First-principles data

| formula | space group | system | functional | result | measured |
|---|---|---|---|---|---|
| Hf3WGe3Si5 | P2, monoclinic | - | r2SCAN meta-GGA | density 9.411 g/cm³; mean distance to the nearest neighbour 2.614 Å; lattice constant a 4.990 Å; lattice constant b 8.613 Å; lattice constant c 5.076 Å; β of the conventional cell 119.4 ° | - |
| CdHgSe2 | Pmn21 | - | DFT (PBEsol) | density 6.822 g/cm³; mean distance to the nearest neighbour 2.645 Å; lattice constant a 4.328 Å; lattice constant b 7.484 Å; lattice constant c 7.078 Å; mean distance from the Se site to its 4 nearest neighbours 2.650 Å | - |
| IrNi2GeSi2 | Pm, monoclinic | - | DFT (PBEsol) | density 9.620 g/cm³; mean distance to the nearest neighbour 2.369 Å; lattice constant a 4.865 Å; lattice constant b 3.371 Å; lattice constant c 9.228 Å; β of the conventional cell 90.07 ° | - |
| MgNi2Zn | Fm-3m | - | DFT (PBEsol) | density 6.960 g/cm³; mean distance to the nearest neighbour 2.522 Å; lattice constant a 5.825 Å; mean distance from the Zn site to its 8 nearest neighbours 2.522 Å | - |
| Ga2Al2N3As | P3m1, trigonal | - | DFT (PBE) | density 4.755 g/cm³; mean distance to the nearest neighbour 2.014 Å; lattice constant a 3.303 Å; lattice constant c 11.47 Å; mean distance from the As site to its 4 nearest neighbours 2.402 Å | - |
| rock-salt InN | - | -2.25% biaxial strain in the (001) plane | DFT (PBEsol) | density 8.776 g/cm³; mean distance to the nearest neighbour 2.268 Å; shortest distance from N to its first shell of neighbours 2.268 Å; longest distance from N to its first shell of neighbours 2.369 Å; strain normal to the (001) plane 2.084 % | unstrained InN (P63mc): density = 6.81 g/cm³ (298 K) |
| CsAgPb2Br6 | P4/mmm, tetragonal | - | DFT (PBEsol) | density 4.867 g/cm³; mean distance to the nearest neighbour 3.089 Å; lattice constant a 5.737 Å; lattice constant c 11.76 Å; mean distance from the Ag site to its 12 nearest neighbours 3.777 Å | - |
| Zr4HfC2N3 | I4/mmm | - | r2SCAN meta-GGA | density 8.195 g/cm³; mean distance to the nearest neighbour 2.303 Å; lattice constant a 3.270 Å; lattice constant c 23.10 Å; mean distance from the Hf site to its 6 nearest neighbours 2.306 Å | - |
| AuIn | Fm-3m | - | DFT (PBE) | density 10.86 g/cm³; mean distance to the nearest neighbour 2.878 Å; lattice constant a 5.756 Å; shortest distance from Au to another atom 2.878 Å | - |
| LaTaO4 | P-4m2, tetragonal | - | DFT (PBE) | density 8.300 g/cm³; mean distance to the nearest neighbour 2.171 Å; lattice constant a 3.643 Å; lattice constant c 5.785 Å; mean distance from the La site to its 4 nearest neighbours 2.301 Å | - |
| ordered HgS0.5Te0.5 | R3m, rhombohedral | - | DFT (PBEsol) | density 7.775 g/cm³; mean distance to the nearest neighbour 2.615 Å; lattice constant a 4.384 Å; lattice constant c 21.59 Å; mean distance from the Hg site to its 4 nearest neighbours 2.695 Å | - |
| Ru3Rh | Pmm2, orthorhombic | - | DFT (PBEsol) | density 12.62 g/cm³; mean distance to the nearest neighbour 2.634 Å; lattice constant a 2.689 Å; lattice constant b 4.259 Å; lattice constant c 4.665 Å; mean distance from the Rh site to its 12 nearest neighbours 2.664 Å | - |
| rock-salt HfC | Fm-3m, cubic | -0.5% biaxial strain in the (001) plane | DFT (PBEsol) | density 13.06 g/cm³; mean distance to the nearest neighbour 2.291 Å; shortest distance from Hf to its first shell of neighbours 2.291 Å; longest distance from Hf to its first shell of neighbours 2.307 Å; strain normal to the (001) plane 0.198 % | unstrained HfC (Fm-3m): density = 12.6 g/cm³ (298 K) |
| rock-salt AgCl | Fm-3m, cubic | - | DFT (PBEsol) | density 5.887 g/cm³; mean distance to the nearest neighbour 2.724 Å; lattice constant a 5.448 Å; mean distance from the Ag site to its 6 nearest neighbours 2.724 Å | density = 5.56 g/cm³ (cerargyrite, given as specific gravity), a = 5.55 Å |
| Rb2La2Sb2O | Imm2 | - | DFT (PBE) | density 5.069 g/cm³; mean distance to the nearest neighbour 2.855 Å; lattice constant a 5.001 Å; lattice constant b 5.175 Å; lattice constant c 17.93 Å; mean distance from the Rb site to its first shell of neighbours 3.635 Å | - |
| Cu2ZnSnS4 | I-4 | - | r2SCAN meta-GGA | density 4.604 g/cm³; mean distance to the nearest neighbour 2.322 Å; lattice constant a 5.412 Å; lattice constant c 10.82 Å; shortest distance from Sn to another atom 2.437 Å | density = 4.564 g/cm³ (kesterite, 300 K, X-ray), a = 5.419, c = 10.854 Å (powder, stoichiometric, cooled at 1 K/h) |